Benchmark for KNaSO4 (P3m1)

Volume. Calculations give 13.46 Å³/atom with r²SCAN+rVV10, 14.23 Å³/atom with HSE06 hybrid DFT and 13.79 Å³/atom with r2SCAN meta-GGA. Measurements give 13.96 Å³/atom (diffraction).